[r²SCAN0] GaIn₄N₅ (space group I4̄): theoretical E_gap = 1.8 eV; vs observed: Ga0.2In0.8N (alloy, P63mc): band gap 0.98 eV (film, 10 K, photoluminescence)
[HSE06] MgSnPbTe₃ (space group Imm2): theoretical E_gap = 0.4 eV
[HSE06] Au3Mg4 (space group I4/mmm), +1.2% biaxial strain in the (110) plane: theoretical E_gap = 0.0 eV
[HSE06] ZrHf2SeS5 (space group Cm): theoretical E_gap = 1.7 eV
[PBEsol] Zn₂Nb₃ (space group I4/mmm), lattice fixed to that of Nb₃Au₂: theoretical E_gap = 0.0 eV
[r2SCAN] HfCoPdIn (space group P-43m): theoretical E_gap = 0.0 eV
[LDA] MgCd2ZnS4 (space group P-42m): theoretical E_gap = 1.7 eV
[HSE06] lithium iron(III) oxide (space group I4₁/amd), two-up, two-down spin sequence (remark: doubtful: the run may have ended in a false, metastable or unconverged electronic or spin state): theoretical E_gap = 0.0 eV
[r2SCAN] barium dititanate (space group C2/m), 12 GPa: theoretical E_gap = 2.3 eV; vs observed: BaTi2O5 (C2) at ambient pressure: band gap 3.4 eV (single crystal, optical absorption edge)
[HSE06] RbSbF₄ (space group C2), lattice fixed to that of CsSbF₄: theoretical E_gap = 5.8 eV
[r²SCANh] α-tetrathiafulvalene (C₆H₄S₄) (space group P2₁/c): theoretical E_gap = 2.1 eV
[HSEsol] ZnCu₂Si₂ (space group C2/m): theoretical E_gap = 0.0 eV